Computed values

According to r2SCAN+rVV10, Rh3MnSc2 [Cmmm, no. 65] has a volume per atom of 15.5 Å³ per atom. At the DFT-PBEsol level, Hf7ZrSi8 [Cm] shows a volume per atom of 16.8 Å³ per atom. According to MACE-MPA-0 (machine-learned potential), In4AuPdLa12 [P-62m, no. 189] has a volume per atom of 32.0 Å³ per atom. At the hybrid DFT (HSE06) level, CaMg2CdTe4 [I4/mmm] shows a volume per atom of 28.4 Å³ per atom. According to DFT-PBEsol, BiCu3Se4 [Pmm2, no. 25] has a volume per atom of 22.9 Å³ per atom. At the PET-OMat-S (machine-learned potential) level, Pt4Rh [I4/m, no. 87] shows a volume per atom of 15.3 Å³ per atom. According to SOGGA11, RhCo3Y2 [R-3m, no. 166] (remark: not the ground state; doubtful) has a volume per atom of 16.7 Å³ per atom. According to DFT-PBEsol, Ca4GeTe4Se [I4] has a volume per atom of 29.5 Å³ per atom. At the EAM (force field) level, Cu5Co2 [Immm, no. 71] shows a volume per atom of 11.6 Å³ per atom. At the MEAM (force field) level, Co2Fe7 [P-3m1, no. 164] shows a volume per atom of 11.6 Å³ per atom. At the PET-OMat-S (machine-learned potential) level, NaGeSb [P6_3mc, no. 186] shows a volume per atom of 28.6 Å³ per atom. According to DFT-PBEsol, Ba5SrTi4O14 [Amm2] has a volume per atom of 13.9 Å³ per atom. At the PET-MAD-S 1.6 (machine-learned potential) level, Ta2BaSe2S4 [Cm, no. 8] shows a volume per atom of 27.9 Å³ per atom. In the lab, ZrMo2O8 (C2/c) shows a volume of 13.00 Å³/atom (diffraction). According to hybrid DFT (HSE06), monoclinic zirconium molybdate [C2/c, no. 15] has a volume per atom of 13.1 Å³ per atom. According to DFT (r2SCAN), Fe4P2O11 [P-1, no. 2] (remark: not the ground state) has a volume per atom of 10.7 Å³ per atom. According to r2SCAN+D4, Cu2BeI4 [I-42m, no. 121] has a volume per atom of 29.0 Å³ per atom.